{"formula": "K3AmO4", "sg": "P2/c", "xc": "HSE06", "calculated least direct gap [eV]": 2.29}
{"formula": "Br6Cs2KY", "sg": "P21/c", "xc": "HSE06", "calculated least direct gap [eV]": 5.78, "calculated band gap with spin-orbit coupling [eV]": 5.67}
{"formula": "Fr2PdSe2", "sg": "Immm", "xc": "HSE06", "calculated least direct gap [eV]": 2.38, "calculated band gap with spin-orbit coupling [eV]": 1.73, "calculated least direct gap with spin-orbit coupling [eV]": 2.33}
{"formula": "Ag5Cl2PS4", "sg": "Amm2", "xc": "HSE06", "calculated least direct gap [eV]": 2.91, "calculated band gap with spin-orbit coupling [eV]": 2.56, "measured": "band gap = 2.71 eV (powder, UV-vis-NIR diffuse reflectance)"}
{"formula": "AgCr2O8Pm", "sg": "I-4m2", "xc": "r2SCAN", "remark": "4f levels left out", "calculated least direct gap [eV]": 1.50}
{"formula": "CsLiMoBr6", "sg": "C2", "xc": "HSE06", "calculated least direct gap [eV]": 1.31}
{"formula": "CaH4Rb2", "sg": "I4/mmm", "xc": "HSE06", "calculated least direct gap [eV]": 4.42, "calculated band gap with spin-orbit coupling [eV]": 4.42}
{"formula": "C4H12CuN2O4", "sg": "P21/c", "xc": "HSE06", "calculated least direct gap [eV]": 4.73}